First-principles data

GeSi5 (#164) by DFT-r2SCAN -> volume per atom 20.5 Å³ per atom
Mn5Sc4Y (#123) by PET-OMat-S (machine-learned potential) -> volume per atom 18.6 Å³ per atom
PbPtTi (#216) by PET-OMat-S+D3(BJ) (machine-learned potential) -> bulk elastic modulus 139 GPa
Ga2NiHf6 (#189), under uniaxial strain of -0.5% in the [0001] direction by SOGGA -> DOS near EF (about ±0.2 eV) 1.007 states/eV per atom, σ (uniaxial, tension positive) -0.844 GPa
WAgCoCu (F-43m) by WC (remark: doubtful) -> DOS near EF (about ±0.2 eV) 0.956 states/eV per atom, largest local magnetic moment (spin contribution) 0.703 μB
sulfur dioxide (#4), at 1.5 GPa by HSE06+D3 -> theoretical Eg 3.98 eV
Co3MoSi4 (#146), biaxial ε∥ = -3%, (10-10) plane by GAM -> DOS near EF (about ±0.2 eV) 0.796 states/eV per atom
Y3TiCo8 (R3m), at 5 GPa by DFT-PBEsol (remark: doubtful: the average over energy may be far from the value at the Fermi level itself, and can even change the other way) -> DOS near EF (about ±0.4 eV) 1.319 states/eV per atom
C10H6Se2 (#2), biaxial ε∥ = +2%, (001) plane by r²SCAN+D3(BJ) -> volume per atom 12.0 Å³ per atom [measured: unstrained C10H6Se2 (P-1): volume = 12.25 Å³/atom (298 K, diffraction)]
Be2SnSiP4 (I-4) by PET-OMAD-S (machine-learned potential) (remark: without LO-TO splitting) -> highest optical phonon frequency at Γ 617 1/cm
CsCrTe2 (R3m), at 1.5 GPa by MN15 -> theoretical Eg 1.76 eV
CdPb4S5 (#166) by DFT-PBEsol -> mh* (harmonic average over directions) 0.227 m_e
CSe2 (Pnma) by r²SCAN+D3(BJ) -> enthalpy of formation 0.66 eV atom⁻¹
calcium hexafluorosilicate (#148), under uniaxial strain of +2% in the [0001] direction by DFT-HSE06 -> theoretical Eg (direct) 9.745 eV, median optical transition energy 20.00 eV
CuGeF4 (C2/c), on the lattice of MnGeF4 by PBE0 -> net magnetic moment μ 0.17 μB per atom
WO3 (P-421m), +1.5% biaxial strain in the (110) plane by DFT-r2SCAN (remark: doubtful) -> average electron effective mass 0.36 m_e [measured: unstrained WO3 (P21/c): electron mass = 0.9 m_e (298 K, approximate value)]
Al3Fe2 (#164) by MACE-MPA-0 (machine-learned potential) (remark: not the ground state) -> elastic tensor component C44 60.02 GPa, ν_VRH 0.308, polycrystalline longitudinal elastic wave velocity vl 6.329 km/s, shear sound speed (polycrystalline) 3.334 km/s, elastic Debye temperature θD 457.9 K
Sn6CuAu3Ni2 (#162), biaxial ε∥ = +0.5%, (0001) plane by DFT-r2SCAN (remark: doubtful: the average over energy may be far from the value at the Fermi level itself, and can even change the other way) -> DOS near EF (about ±0.4 eV) 0.389 states/eV per atom
lithium gallium nitride (#206), biaxial ε∥ = -1%, (110) plane by r²SCAN+D3(BJ) -> average electron effective mass 0.35 m_e
ordered MgSe0.2Te0.8 (#82) by WC (remark: doubtful: it includes the strain energy of another functional's geometry) -> enthalpy of formation -0.91 eV atom⁻¹
TiHfGe (#129), biaxial ε∥ = +3%, (110) plane by DFT-HSE06 -> DOS near EF (about ±0.2 eV) 0.497 states/eV per atom
ordered Ti0.75Hf0.25S0.25Se1.75 (#8) by DFT-PBEsol -> DOS near EF (about ±0.4 eV) 0.309 states/eV per atom
Pt2HfSe5Te (#156), biaxial ε∥ = +1.5%, (0001) plane by r²SCAN+rVV10 -> (0001) out-of-plane strain -2.209 %
C5BCl2MnO5 (Fdd2), at 1 GPa by r²SCAN+D3(BJ) -> theoretical Eg 4.02 eV